tetragonal CrRuFe2 (#123), +2.4% strain along the [110] axis, no transverse cell relaxation by BEEF-vdW (remark: doubtful) -> calculated Eg 0.00 eV
epsilon-InSe (P-6m2), +3.6% uniaxial strain along [11-20], other dimensions held by GW (G0W0@HSE06) -> calculated Eg 1.26 eV; vs lab value: unstrained InSe (P-6m2): band gap 1.31 eV (4 K, near-band-edge photoluminescence peak)
C7H7NO3Se (P-1) by r2SCAN+D3(BJ) -> calculated Eg 1.87 eV
orthorhombic In2GeS (#31), pressure: 1.5 GPa by sX-LDA -> calculated Eg 0.00 eV
C3H20N4O10 (Fmm2), at 4 GPa by optB86b-vdW -> calculated Eg 5.39 eV
tetragonal ZrIr6Al (#123) by WC -> calculated Eg 0.00 eV
rhombohedral Sn7S6Se (#148), (11-20) in-plane biaxial strain of +1.5% by HSE03 -> calculated Eg 0.00 eV
monoclinic Al7P2As3Sb2 (#8), at the lattice parameters of Ga7P2As3Sb2 by HSE06 -> calculated Eg 1.28 eV
trigonal Ga3PBiSb (#156) by HSEsol -> calculated Eg 0.00 eV
monoclinic C5OsSe5 (#15), at the lattice parameters of C5FeSe5 by LDA -> calculated Eg 0.99 eV
monoclinic HfVS4 (#12), at the lattice parameters of HfSnS4 by PBEsol+DMFT -> calculated Eg 0.00 eV
triclinic C8H7BrO2Ru (#2), pressure: 4 GPa by rVV10 -> calculated Eg 2.24 eV
orthorhombic PdSiS (#29) by HSE06 -> calculated Eg 0.84 eV
tetragonal NaCd2GaO4 (#121) by LDA -> calculated Eg 0.98 eV
cubic CuVO3 (#204), ε_biax = +1.6% in the (111) plane, all other strains zero by LDA -> calculated Eg 0.00 eV
tetragonal BaAl2HfO6 (#121) by HSE06@PBE -> calculated Eg 5.14 eV
trigonal KScSe2 (#156) by DD-RSH-CAM -> calculated Eg 3.10 eV
monoclinic Ba2La2Cu2Se3S3 (#6) by B3PW91 -> calculated Eg 2.14 eV
GaTaO4 (Imm2) by RS-DDH+SOC -> calculated Eg 4.45 eV; vs lab value: GaTaO4 (P2/c): band gap 4.61 eV (powder, diffuse reflectance)
fluorite-type PtSn2 by HISS+SOC -> calculated Eg 0.00 eV
C5FeSe5 (C2/c) by TPSSh -> calculated Eg 2.18 eV
cubic CoO (#216), uudd state by WC -> calculated Eg 0.00 eV
V5Se2 (I4/mmm), +4.5% shear strain between [100] and [001] by TASK -> calculated Eg 0.00 eV
Ba2SrCaSe3S (P1) by TPSSh -> calculated Eg 2.65 eV
rhombohedral In2PbZnCl6 (#148), at the lattice parameters of In2PbMnCl6 by HSE06 -> calculated Eg 3.41 eV
orthorhombic TaSi2 (#63), at the lattice parameters of ZrSi2 by OFR2 -> calculated Eg 0.00 eV; vs lab value: unstrained TaSi2 (P6422): band gap 0 eV (a metal, no gap)
rhombohedral TiRhCoGe (#160), ε_biax = +1.6% in the (0001) plane, all other strains zero by PBEsol+DMFT -> calculated Eg 0.00 eV
orthorhombic MgCd3S3Se (#25) by HSE06 -> calculated Eg 1.01 eV
tetragonal AuCu2GaS4 (#121) by HSE06 -> calculated Eg 0.00 eV
C16H30Si2 (P-1), at 1 GPa by HSE06+D3(BJ) -> calculated Eg 4.80 eV
trigonal SrZnBiH (#156) by r2SCAN -> calculated Eg 0.88 eV
orthorhombic Pt2Ag5Au5 (#47), uniaxially strained by +2% along [010] by r2SCAN -> calculated Eg 0.00 eV